Computed values

- zincblende ZnS, (110) surface, d_slab = 17.0 Å: PBEsol+D3(BJ) ionization potential 6.04 eV; vs measured: ionisation energy = 7.5 eV ((110) face, photoemission)
- GeZrO4 (Cmmm), (100) surface, d_slab = 6.6 Å: DFT-PBE ionization potential 7.87 eV
- hexagonal CsCdBr3, (10-10) surface, d_slab = 19.8 Å: DFT-PBEsol ionization potential 5.73 eV
- alpha-quartz GeO2 (P3121), (0001) surface, 5.8 Å film: HSEsol ionization potential 9.42 eV
- orthorhombic BaI2, (010) surface, d_slab = 5.4 Å: optB88-vdW ionization potential 6.66 eV
- GaAlN2 (P3m1), (11-20) surface, 4.7 Å film: HSE06@PBE ionization potential 6.32 eV
- ZrGeTe4 (Cmc2_1), (110) surface, d_slab = 11.5 Å: HSE06@PBE ionization potential 5.01 eV
- Zn2SSe (Cm), (010) surface, 7.8 Å film: PBE0@PBE ionization potential 7.06 eV
- wurtzite HgTe, (10-10) surface, d_slab = 4.0 Å: DFT-PBEsol ionization potential 5.03 eV; vs measured: HgTe (F-43m): ionisation energy = 5.5 eV (photoelectric threshold)
- La2YScO6 (Cm), (010) surface, 5.6 Å film: DFT (LDA) ionization potential 4.17 eV
- SnO2 (I-42d), (110) surface, 10.3 Å film: HSE06@PBE ionization potential 9.08 eV; vs measured: SnO2 (P42/mnm): ionisation energy = 7.9 eV
- rhombohedral Bi (R-3m), (0001) surface, d_slab = 3.9 Å: DFT (LDA) ionization potential 4.96 eV
- ordered AlP0.75As0.25 (Cm), (010) surface, d_slab = 9.8 Å: DFT-HSE06 ionization potential 6.09 eV
- CaHBr (P4/nmm), sheet, 3 layers: HSE06@PBE ionization potential 7.54 eV
- NbSiC2 (R3m), (11-20) surface, 6.4 Å film: DFT-PBE ionization potential 4.09 eV
- HfSn2S5Se (Cm), ultrathin sheet, layer count 2: PBE+D3(BJ) (remark: doubtful) ionization potential 6.06 eV